[revPBE+D3] cubic spinel In2CdO4: volume = 14.2 Å^3/atom [experiment: volume = 13.75 Å³/atom (diffraction)]
[GGA-PBE] Ba3Dy2P4S16 (Pbcn): volume = 25.9 Å^3/atom [experiment: volume = 24.72 Å³/atom (293 K, diffraction)]
[PET-OMATPES (a learned potential that was trained on r2SCAN), at its own relaxed structure and not DFT's] Na3AlF6 (P21/c): volume = 11.4 Å^3/atom [experiment: volume = 11.74 Å³/atom (diffraction)]
[r2SCAN+D4] calcite-type VBO3 (R-3c): volume = 8.9 Å^3/atom [experiment: volume = 8.64 Å³/atom (diffraction)]
[PBE+D3] CeN (Fm-3m, #225): volume = 15.7 Å^3/atom [experiment: volume = 15.73 Å³/atom (diffraction)]
[BEEF-vdW] MnPd (Pm-3m): volume = 15.2 Å^3/atom [experiment: volume = 15.63 Å³/atom (diffraction)]
[optB86b-vdW] VTl3S4 (I-43m, #217): volume = 26.6 Å^3/atom [experiment: volume = 26.41 Å³/atom (diffraction)]
[LAK] rhombohedral Sb2Te3: volume = 36.6 Å^3/atom [experiment: volume = 31.97 Å³/atom (302 K, diffraction)]
[BLYP] Ni12Yb2P7 (P-6, #174): volume = 13.2 Å^3/atom [experiment: volume = 12.36 Å³/atom (diffraction)]
[rVV10] CuCs2Cl4 (Pnma, #62): volume = 31.8 Å^3/atom [experiment: volume = 32.88 Å³/atom (diffraction)]
[optB86b-vdW] LiIn (Fd-3m): volume = 20.0 Å^3/atom [experiment: volume = 19.53 Å³/atom (diffraction)]
[r2SCAN+D3] Na (Im-3m, #229): volume = 36.1 Å^3/atom [experiment: volume = 39.49 Å³/atom (293 K, diffraction)]
[PET-MAD (a learned potential that was trained on r2SCAN), at its own relaxed structure and not DFT's] cotunnite (PbCl2) (Pnma, #62): volume = 26.9 Å^3/atom [experiment: volume = 25.91 Å³/atom (diffraction)]
[RPBE] dolerophanite (Cu2O5S): volume = 13.4 Å^3/atom [experiment: volume = 11.94 Å³/atom (diffraction)]
[HSEsol] Ag7AsS6 (P2_13, #198): volume = 20.1 Å^3/atom [experiment: volume = 20.52 Å³/atom (diffraction)]
[BLYP] tetragonal YPO4: volume = 12.6 Å^3/atom [experiment: volume = 11.94 Å³/atom (diffraction)]
[MS2] LaTe3 (Cmcm, #63): volume = 32.1 Å^3/atom
[r2SCAN0] monoclinic CrCl3: volume = 23.6 Å^3/atom [experiment: CrCl3 (P3212): volume = 22.60 Å³/atom (diffraction)]
[optB86b-vdW] CuLaOTe (P4/nmm, #129): volume = 20.1 Å^3/atom
[r2SCAN-L] orthorhombic Ru2Si3: volume = 13.9 Å^3/atom [experiment: volume = 13.45 Å³/atom (diffraction)]
[MS2] Bi4Si3O12 (I-43d): volume = 14.3 Å^3/atom [experiment: volume = 14.32 Å³/atom (diffraction)]
[GGA-PBEsol] α-Li2IrO3 (C2/m): volume = 8.9 Å^3/atom
[revPBE+D3] α-MgH2 (P42/mnm): volume = 9.6 Å^3/atom [experiment: volume = 10.27 Å³/atom (diffraction)]
[HSEsol] BiCuOSe (P4/nmm): volume = 16.7 Å^3/atom
[HSE06+D3] EuF3 (Pnma, #62): volume = 12.6 Å^3/atom [experiment: volume = 12.74 Å³/atom (diffraction)]
[MACE-MPA-0 (a learned potential that was trained on PBE), at its own relaxed structure and not DFT's] Gd5Si3 (P6_3/mcm, #193): volume = 25.4 Å^3/atom [experiment: volume = 25.19 Å³/atom (diffraction)]
[r2SCAN0] CsCl-type LaAg (Pm-3m): volume = 28.2 Å^3/atom [experiment: volume = 26.58 Å³/atom (diffraction)]
[optB88-vdW] TiCoSn (F-43m): volume = 17.4 Å^3/atom [experiment: volume = 17.97 Å³/atom (diffraction)]
[revPBE] Mn5Si3-type Y5Si3: volume = 25.1 Å^3/atom
[rVV10] full-Heusler SnZrNi2: volume = 16.0 Å^3/atom [experiment: volume = 15.38 Å³/atom (diffraction)]
[rev-vdW-DF2] hP12-WB2: volume = 9.2 Å^3/atom [experiment: volume = 8.91 Å³/atom (diffraction)]
[OFR2] chalcopyrite AlAgSe2: volume = 24.1 Å^3/atom [experiment: volume = 23.83 Å³/atom (diffraction)]